Simulation summary

With HSE06, we obtain for Rb5AgO2Te (space group P4/mmm) a calculated energy band gap of 2.39 eV.
With MACE-MPA-0 (machine-learned potential), we obtain for Ca2HgZn3O6 (space group P3m1, trigonal) an atomic volume of 15.2 Å³ per atom.
With LDA, we obtain for Ba2IrZnO6 (space group Fm-3m, cubic) (at 12 GPa) (remark: not the ground state) an electronic DOS in a window of about ±0.2 eV centered on the Fermi energy of 0.729 states/eV per atom, a spin polarization near EF of 14.82 % and a maximum local spin moment of 0.496 μB.
Calculations on BeLiVO4 (space group I-4, tetragonal) (+2.25% biaxial strain in the (100) plane) with HSE06+BSE yield an EB of the lowest-lying direct exciton of 2.181 eV, an EX (lowest bright state) of 3.483 eV and a refractive index at 589 nm including excitonic effects of 1.952.
Calculations on Mg2TiZn6 (space group P6/mmm, hexagonal) with HSE06 yield a calculated energy band gap of 0.00 eV.
Calculations on Bi2Sb4O8Te (space group P-1) with r2SCAN yield a calculated minimum direct energy gap of 1.937 eV.
Calculations on Zr2MoAu (space group Fm-3m, cubic) (+1% biaxial strain in the (001) plane) with r2SCAN yield a mass density of 10.27 g/cm3, a mean nearest-neighbour distance of 2.923 Å, a minimum first-shell coordination distance d_min of Au of 2.923 Å, a largest Au–ligand distance in the first coordination shell of 2.923 Å and a strain along the (001) plane normal of -1.193 %.
With r2SCAN, we obtain for dizirconium carbide (space group R-3m, rhombohedral) a mass density of 6.206 g/cm3, a unit-cell parameter a of 3.340 Å, a cell length c of 16.16 Å and an average Zr-site bond length (3 nearest neighbors) of 2.300 Å.
With HSE06, we obtain for GaAl2PAs2 (space group I-4m2, tetragonal) (+2.4% biaxial strain in the (001) plane) a calculated minimum direct energy gap of 1.890 eV.
Calculations on CSi11 (space group Pmm2, orthorhombic) with LDA yield an atomic volume of 17.8 Å³ per atom.
With HISS, we obtain for WMoIrCo (space group Pmmm, orthorhombic) an atomic volume of 13.6 Å³ per atom.
Calculations on LaLuZrGa2 (space group I-4m2, tetragonal) with PBEsol yield a single-crystal elastic constant C33 of 129.5 GPa, a single-crystal elastic constant C44 of 40.68 GPa, a polycrystalline Poisson's ratio ν (Hill average) of 0.293, a polycrystalline longitudinal sound velocity of 3.965 km/s, a polycrystalline transverse sound velocity of 2.144 km/s and a Debye temperature (elastic) of 247.2 K.
Calculations on Ir2ZnGa (space group P4/mmm) with LDA yield a softest optical mode frequency at q = 0 (negative if unstable) of 95.77 1/cm.
With r2SCAN, we obtain for SrSnS3 (space group Pnma, orthorhombic) (on the lattice of CaSnS3) a softest optical mode frequency at q = 0 (negative if unstable) of 55.70 1/cm, a mean high-frequency relative permittivity of 8.026 and an isotropically averaged refractive index n(λ → ∞) of 2.833.
With optB88-vdW, we obtain for VTa4NbC6 (space group P3m1, trigonal) an electronic DOS in a window of about ±0.4 eV centered on the Fermi energy of 0.376 states/eV per atom.
With PBEsol, we obtain for Li2NaZnF6 (space group I4/m, tetragonal) a mass density of 2.962 g/cm3, a mean nearest-neighbour distance of 2.003 Å, a unit-cell parameter a of 5.592 Å, a cell length c of 7.754 Å and an average Li-site bond length (12 nearest neighbors) of 2.820 Å.
With r2SCAN+D3(BJ), we obtain for BeAg2SnSe4 (space group I-4) a heat of formation of -0.43 eV/atom.
Calculations on ZrTiZn2Cu2In2 (space group P-4m2, tetragonal) with PBEsol yield an electronic DOS in a window of about ±0.2 eV centered on the Fermi energy of 0.497 states/eV per atom, a G_Hill of 42.11 GPa, a Hill-averaged Young's modulus of 112.9 GPa, a single-crystal elastic constant C11 of 188.4 GPa, a single-crystal elastic constant C12 of 63.62 GPa and a single-crystal elastic constant C13 of 101.1 GPa.
With GLLB-SC, we obtain for SrPbN2 (space group I-42d, tetragonal) a harmonic mean of the directional hole effective masses of 0.858 m_0.
With r2SCAN, we obtain for IrCuZn4 (space group P4/mmm, tetragonal) an electrical resistivity at 300 K of 15.4 uOhm cm.
With PBEsol, we obtain for BeHg2STe2 (space group P63mc) a G_Hill of 15.59 GPa, a Hill-averaged Young's modulus of 42.39 GPa, a single-crystal elastic constant C11 of 66.41 GPa, a single-crystal elastic constant C12 of 36.54 GPa, a single-crystal elastic constant C13 of 36.18 GPa and a single-crystal elastic constant C33 of 113.3 GPa.
Calculations on Ta2NbWRu2 (space group Cmmm, orthorhombic) with LDA+SOC yield an electronic DOS in a window of about ±0.2 eV centered on the Fermi energy of 0.763 states/eV per atom.
Calculations on CaRh3SnGe (space group P-6m2, hexagonal) with SevenNet-0 (machine-learned potential) yield an atomic volume of 19.0 Å³ per atom.
With HSE06+D3(BJ), we obtain for BiAsSe3 (space group R3m, rhombohedral) (at 2 GPa) a calculated energy band gap of 0.43 eV.
With r2SCAN, we obtain for Rb4AlGa3Si2Ge2 (space group Imm2, orthorhombic) an atomic volume of 29.9 Å³ per atom.
Calculations on Hf4PtCu (space group P4/mmm) with HSE06 yield a single-crystal elastic constant C33 of 173.0 GPa, a single-crystal elastic constant C44 of 60.42 GPa, a polycrystalline Poisson's ratio ν (Hill average) of 0.311, a polycrystalline longitudinal sound velocity of 3.901 km/s, a polycrystalline transverse sound velocity of 2.043 km/s and a Debye temperature (elastic) of 253.8 K.
With r2SCAN-L, we obtain for Mo6Ge2P (space group P-62m) an electronic DOS in a window of about ±0.2 eV centered on the Fermi energy of 0.778 states/eV per atom.
With PBEsol, we obtain for NiCu2Si (space group I-4m2) a single-crystal elastic constant C13 of 180.1 GPa, a single-crystal elastic constant C33 of 230.5 GPa, a single-crystal elastic constant C44 of 87.73 GPa, a polycrystalline Poisson's ratio ν (Hill average) of 0.366, a polycrystalline longitudinal sound velocity of 5.794 km/s and a polycrystalline transverse sound velocity of 2.660 km/s.
Calculations on SrCa4CdSe6 (space group C2/m, monoclinic) with HISS+SOC yield a calculated energy band gap of 3.24 eV.
With rev-vdW-DF2, we obtain for Mg5PdZn (space group P4/mmm, tetragonal) an electronic DOS in a window of about ±0.2 eV centered on the Fermi energy of 0.364 states/eV per atom.
Calculations on Zn6ZrO8 (space group Fm-3m, cubic) with PBEsol+U yield a softest optical mode frequency at q = 0 (negative if unstable) of 50.11 1/cm, a mean high-frequency relative permittivity of 5.029, an isotropically averaged refractive index n(λ → ∞) of 2.243 and a ne − no of 0.000.
In the lab, BeO (P63mc) at ambient pressure shows a volume of 6.90 Å³/atom (diffraction). With PET-OMat-S+D3(BJ) (machine-learned potential), we obtain for wurtzite beryllia (at 4 GPa) an atomic volume of 6.8 Å³ per atom.